When a slab model of the (001) surface of sodium monophosphide (NaP) (≈10 Å thick, Na → K substitution at the outermost Na sites) is calculated with LDA, the calculated VBM–CBM gap is 0.8 eV.
When Nb10MoW (No. 12) is calculated with HSE06, the calculated VBM–CBM gap is 0.0 eV.
We ran HSE06 on a slab model of the (10-10) surface of Pd6Sn2Si (approximately 12 Å thick, indexed in the ordered unit cell, with Ag on the outermost Pd sites) and found that its calculated VBM–CBM gap is 0.0 eV.
We ran HSE06 on RbLiSe(100) (No. 129) (11.4-Å-thick slab) and found that its calculated VBM–CBM gap is 2.9 eV.
We ran HSE06 on the (001) surface of PoSe3 (Im-3m) (14.7 Å film) and found that its calculated VBM–CBM gap is 0.0 eV.
When NbRh2Al3(110) (No. 123) (8.3-Å-thick slab) is calculated with HSEsol+SOC, the calculated VBM–CBM gap is 0.0 eV.
When Hf2ZrRu3Ge2Si (No. 38) is calculated with MVS, the calculated VBM–CBM gap is 0.0 eV.
We ran HSE06 on Mg2ScSn3(010) (No. 65) (21.4-Å-thick slab) and found that its calculated VBM–CBM gap is 0.0 eV.
We ran PBEsol on the (010) surface of MnCo3Ga2 (Cmmm) (17.8 Å film) and found that its calculated VBM–CBM gap is 0.0 eV.
We ran HSE06@PBE on MgZnSSe(11-20) (No. 160) (8.0-Å-thick slab) and found that its calculated VBM–CBM gap is 3.5 eV.
When Ti2Co2In(101) (No. 127) (10.7-Å-thick slab) is calculated with HISS, the calculated VBM–CBM gap is 0.0 eV.
When Pt6CoAl2 (No. 69) is calculated with SOGGA, the calculated VBM–CBM gap is 0.0 eV.
When YAlSi(10-10) (No. 189) (12.1-Å-thick slab) is calculated with r2SCAN+SOC, the calculated VBM–CBM gap is 0.0 eV.
We ran HSE06 on Ir2Ni (No. 71) and found that its calculated VBM–CBM gap is 0.0 eV.
When a 2D sheet of AgSb2Te4 (No. 166) (2L) is calculated with HSE06+D3(BJ), the calculated VBM–CBM gap is 0.0 eV.
When the (11-20) surface of CrTiHfN3 (P3m1) (4.6 Å film) is calculated with HSE06 (remark: not the ground state), the calculated VBM–CBM gap is 0.0 eV.
We ran PBEsol on La3Au2Si4(010) (No. 12) (6.4-Å-thick slab) and found that its calculated VBM–CBM gap is 0.0 eV.
We ran r2SCAN on a (100) film of PdNi4 (about 7 Å thick ({211} on the underlying cubic axes), with Pt for the outermost Ni) and found that its calculated VBM–CBM gap is 0.0 eV.
We ran PBEsol on KNa2LaI6 (No. 146) and found that its calculated VBM–CBM gap is 3.3 eV.
When a (110) film of NbRh2Al (about 8 Å thick) is calculated with PBEsol, the calculated VBM–CBM gap is 0.0 eV.
When the (11-20) surface of SnGeSiO6 (P312) (9.6 Å film) is calculated with PBEsol, the calculated VBM–CBM gap is 1.6 eV.
We ran HSE06 on LaCoNiP2(100) (No. 119) (7.6-Å-thick slab) and found that its calculated VBM–CBM gap is 0.0 eV.
We ran MS-PBEl on BaLaPd2Sb2 (P-3m1) and found that its calculated VBM–CBM gap is 0.0 eV.
When SrLaSi3(100) (No. 63) (9.0-Å-thick slab) is calculated with MVS, the calculated VBM–CBM gap is 0.0 eV.
We ran HSE06 on Sc2VAsO8 (I-4m2) and found that its calculated VBM–CBM gap is 4.9 eV.
When Ca2Ag2AlGa5 (Amm2) is calculated with v2-sregTM, the calculated VBM–CBM gap is 0.0 eV.
We ran HSE06 on a slab model of the (001) surface of Mg4PdBi (approximately 10 Å thick, indexed in the ordered unit cell, with Cd on the outermost Mg sites) and found that its calculated VBM–CBM gap is 0.0 eV.
We ran HSE06 on the (11-20) surface of Ca2AuO2Br (R-3m) (9.4 Å film) and found that its calculated VBM–CBM gap is 3.5 eV.
We ran vdW-DF3-opt1 on Ga4P3Sb (No. 8) and found that its calculated VBM–CBM gap is 0.2 eV.
We ran HSE06 on the (100) surface of Ag2InGaTe4 (I-42m) (6.3 Å film) and found that its calculated VBM–CBM gap is 1.6 eV. In experiments on AgGa0.5In0.5Te2 (alloy, I-42d), the band gap is 1.16 eV (film, 295 K, optical absorption edge).
When Ti3RuZn2 (No. 123) is calculated with HISS, the calculated VBM–CBM gap is 0.0 eV.
We ran HISS on Ga3BN3P(11-20) (No. 156) (7.9-Å-thick slab) and found that its calculated VBM–CBM gap is 2.4 eV.